Computed values

[PET-OMat-S (machine-learned potential)] Sn4S2SeTe (Pm) (remark: doubtful: it includes the strain energy of another functional's geometry): formation energy = -0.38 eV per atom
[DFT (PBE)] HfZrAs2P2 (Pm): formation energy = -0.87 eV per atom
[DFT-LDA] beta-tantalum heminitride (remark: doubtful: it includes the strain energy of another functional's geometry): formation energy = -1.20 eV per atom; vs experimental value: formation enthalpy = -270.7 kJ/mol (298.15 K, combustion bomb calorimetry)
[SCAN] Pt4Pd (R-3m) (remark: doubtful: it includes the strain energy of another functional's geometry): formation energy = 0.00 eV per atom
[DFT (PBE)] Sr2Zr2O3Te3 (Pmmm): formation energy = -1.75 eV per atom
[DFT (PBE)] Hf4Zr2C3N3 (Cm): formation energy = -1.38 eV per atom
[DFT (PBE)] SrAl2PbO6 (R32) (remark: doubtful: it includes the strain energy of another functional's geometry): formation energy = -2.25 eV per atom
[AM05] CdCuS2 (P3m1): formation energy = -0.25 eV per atom
[MACE-MPA-0 (machine-learned potential)] Ti5Mo2C3N4 (Cm): formation energy = -1.14 eV per atom
[DFT (PBEsol)] Pd2LiBi (Pm-3m): formation energy = -0.34 eV per atom
[PET-OMat-S (machine-learned potential)] MgCaCl4, 2D slab: formation energy = -2.29 eV per atom
[r2SCAN meta-GGA] Pt4S3Se2Te3 (P3m1) (remark: doubtful: it includes the strain energy of another functional's geometry): formation energy = 0.05 eV per atom